Computed values

At the MACE-MPA-0 (machine-learned potential) level, the (110) surface of NbMo2Pt (Ama2) (4.1 Å film) shows a surface energy of 2.37 J/m². At the BLYP level, a C substitutional on Cl in Sn3La5Cl (P63/mcm) (sublattice concentration 1/4) shows a D(E) averaged from about 0.4 eV below to about 0.4 eV above EF of 0.784 states/eV per atom. According to HSE06, a (001)-oriented surface of IrPTe (Pbca) (12.2 Å thick film) has an average nearest-neighbor distance of 2.390 Å, a separation of the film's two opposite outermost atomic planes of 10.63 Å and a smallest interatomic separation of 2.278 Å. At the rev-vdW-DF2 level, a neutral vacancy on the Ga sublattice in GaCuZr (Imm2) (24-site supercell) shows a D(E) averaged from about 0.4 eV below to about 0.4 eV above EF of 0.737 states/eV per atom. At the AM05 level, a (001)-oriented surface of orthorhombic antiperovskite Sr3SiO (14.1 Å thick film) (remark: doubtful) shows a computed band gap Eg of 0.42 eV. Measurements on Sr3SiO (Pnma) find an optical gap of 0.84 eV (from a Tauc plot for a direct gap, at room temperature, by diffuse reflectance, on a pressed powder). At the HSEsol level, Sc5Co (C2/m) shows a computed band gap Eg of 0.00 eV. According to PBEsol, a neutral vacancy on the Ni sublattice in CuNiY (Pmma) (24-site supercell) has an average nearest-neighbor outward relaxation at the defect site of -0.085 Å and a max. displacement of host atoms of 0.090 Å. According to PET-OMat-S (machine-learned potential), a neutral V vacancy (site 1 of 2) in V2HfTa2C5 (R3m) (40-atom cell, from the pure elements) has a ΔEf of 4.41 eV. At the PBEsol level, a Ba substitutional on La (next to 10 Mg and 3 Pd) in PdPtLa2Mg4 (Amm2) (sublattice concentration 1/6) shows a substitutional energy of 0.54 eV. According to HISS, an As substitutional on P in FeZnPO5 (P-1) (sublattice concentration 1/4) has a computed highest occupied to lowest unoccupied eigenvalue gap of 4.487 eV, a total spin moment per cell of 0.000 Bohr magnetons and a largest atomic spin magnetic moment of 4.181 Bohr magnetons. According to PBEsol, a neutral As-on-Pd antisite in PdLa2As2 (P63/mmc) (30-site supercell) has a D(E) averaged from about 0.4 eV below to about 0.4 eV above EF of 0.317 states/eV per atom. At the PBEsol level, a (110)-oriented surface of MoTiGe4 (F222) (8.5 Å thick film) shows a workfunction of 4.26 eV. According to HSE06, neutral interstitial O in Cr3V (P4/mmm) (32-site supercell) has a D(E) averaged from about 0.4 eV below to about 0.4 eV above EF of 0.420 states/eV per atom. At the r2SCAN level, the (010) surface of CrGa2Sb2 (Ibam) (17.5 Å film) shows a workfunction of 4.75 eV. At the N12 level, a Ga substitutional on B in Rh4YB4 (P42/nmc) (sublattice concentration 1/16) (remark: doubtful: it includes the strain energy of another functional's geometry) shows a substitutional energy of 0.31 eV. According to optB88-vdW, SnHgRbCs (Amm2) has a computed max. energy gap near EF of 0.271 eV and a computed highest occupied to lowest unoccupied eigenvalue gap of 0.271 eV.